First-principles data

HfO2 [Pmn21], +3.38% shear strain between [100] and [010]
functional: M06-2X
computed band gap: 8.5 eV
experimental value: unstrained HfO2 (monoclinic, P21/c): band gap = 6.0 eV (approximate)

BaLa2O4 [Cmcm], +0.75% uniaxial strain along [100]
functional: GW (G₀W₀@r2SCAN)
computed band gap: 3.9 eV

scheelite-type BaO4W, -2.4% uniaxial strain along [001]
functional: evGW0@r2SCAN
computed band gap: 7.5 eV

tetragonal Ge2O6Sn3Zn [P4mm, #99]
functional: r2SCANh
computed band gap: 1.4 eV

monoclinic C5H4N2O2 [P2_1/m, #11], at 1 GPa
functional: MS0
computed band gap: 3.4 eV

MnGeSe3 [Cmcm]
functional: HSE06
computed band gap: 0.0 eV

tetragonal zirconium indium nitride Zr6In2N [P4/mmm, #123], +0.5% uniaxial strain along [110]
functional: r2SCAN
computed band gap: 0.0 eV

trigonal As5GaSe6Te3 [P3m1, #156], +3% biaxial strain in the (0001) plane
functional: HSE06+D3(BJ)
computed band gap: 0.6 eV

tetragonal intermetallic Mg4Pd3In [P4/mmm, #123]
functional: LDA (VWN)
computed band gap: 0.0 eV

orthorhombic N [Immm, #71], at 3 GPa
functional: HSE06+D3
computed band gap: 8.8 eV
experimental value: N2 (Pa-3): optical gap = 8.5 eV (film, 6 K, VUV absorption)

NiAs-type MgS
functional: r2SCAN
computed band gap: 4.1 eV

monoclinic Ni5O3S5 [Cm, #8]
functional: HSEsol
computed band gap: 0.0 eV

orthorhombic intermetallic Nb6MoPd [Cmmm, #65], at 6 GPa
functional: PBEsol
computed band gap: 0.0 eV

trigonal ordered CaZn2S2.5Te0.5 [P3, #143]
functional: HSE06
computed band gap: 3.0 eV

tetragonal copper bismuth sulfide CuBiS2 [I-42d, #122]
functional: HSE06
computed band gap: 0.7 eV
experimental value: CuBiS2 (Pnma): band gap = 1.65 eV (approximate value)

Heusler Co2FeSi
functional: optB88-vdW
computed band gap: 0.0 eV

cinnabar HgTe, -3.6% uniaxial strain along [0001]
functional: HSE03
computed band gap: 1.1 eV
experimental value: unstrained HgTe (F-43m): band gap = 0.0 eV (300 K)

hexagonal intermetallic La3RuGa2Zn3 [P-62m, #189]
functional: PBEsol
computed band gap: 0.0 eV

Y3PdNiCuSi3 [P-6], +2.4% biaxial strain in the (0001) plane, other dimensions held
functional: HISS
computed band gap: 0.0 eV

hexagonal ordered InSe0.5S0.5 [P-6m2, #187], -1% biaxial strain in the (0001) plane
functional: GW (G₀W₀@PBE)
computed band gap: 1.4 eV

Cd2HgZnSeTe3 [Pmm2]
functional: HSE06
computed band gap: 1.0 eV

rhombohedral tin selenide SnSe2 [R-3m, #166]
functional: rev-vdW-DF2
remark: doubtful: the gap is so narrow that the bands may be crossed or inverted
computed band gap: 0.0 eV
experimental value: SnSe2 (phase not stated): band gap = 1.0 eV (indirect, bulk)

rhombohedral intermetallic CoPd2Pt4 [R3m, #160]
functional: r2SCAN
computed band gap: 0.0 eV

AlInTe3 [R3m]
functional: HSE06+D3
remark: doubtful: two programs disagree under rev-vdW-DF2
computed band gap: 1.4 eV

orthorhombic intermetallic SrMg2Zn6 [Immm, #71]
functional: HSE03
computed band gap: 0.0 eV

rhombohedral Pb4Se2SnTe3 [R-3m, #166], +1.5% biaxial strain in the (0001) plane
functional: GW (G₀W₀@r2SCAN)
computed band gap: 0.5 eV

orthorhombic Ag2BaGeSe2Te2 [Fmm2, #42]
functional: HSE06
computed band gap: 1.0 eV

cubic cesium rubidium gold fluoride Cs2RbAuF6 [Fm-3m, #225]
functional: MGGAC
remark: doubtful: a missing or small moment may come from starting with too little spin, or none
computed band gap: 0.0 eV

Hf3Nb3N4O6 [Amm2]
functional: HSE06
computed band gap: 0.0 eV

orthorhombic AsGeSe [Pnna, #52], +2.25% biaxial strain in the (001) plane
functional: CAM-B3LYP
computed band gap: 4.8 eV

4H-CSi, +3.6% shear strain between [1-100] and [0001]
functional: HSE06
computed band gap: 3.0 eV
experimental value: unstrained CSi (4H, P63mc): band gap = 3.23 eV (approximate)

Ga4P3As [I-42m], on the lattice of Ga4P3Sb
functional: HSE06
computed band gap: 1.9 eV
experimental value: GaP0.75As0.25 (alloy, F-43m): band gap = 2.12 eV (300 K, indirect, single-crystal epitaxial film, optical measurement)